DFT results

CsCl-type PdMg [Pm3̄m] was studied in LDA, where its bulk elastic modulus equals 114 GPa.

Hf5CO4 [R-3m] was studied in MACE-MPA-0 (machine-learned potential), where its bulk elastic modulus equals 252 GPa.

Within LDA, gamma-gallium selenide [R3m] is found to have a bulk elastic modulus of 31 GPa. When GaSe (P-6m2) is measured, the bulk modulus is 28.6 GPa (the Reuss average, which is a lower bound, from measured elastic constants).

MgAlSi [P4/nmm] was studied in WC, where its bulk elastic modulus equals 65 GPa.

ordered In₀.₂₅Ga₀.₇₅P [P3m1] was studied in GFN1-xTB (tight binding), where its bulk elastic modulus equals 72 GPa.

Within PET-OMat-S (machine-learned potential), W2PtNi [Pmmm] is found to have a bulk elastic modulus of 257 GPa.

ZrWMnOs [I-4m2] was studied in PET-OMat-S (machine-learned potential), where its bulk elastic modulus equals 213 GPa.

Within MACE-MPA-0+D3(BJ) (machine-learned potential), Al₂YLuO₆ [Imm2] is found to have a bulk elastic modulus of 188 GPa.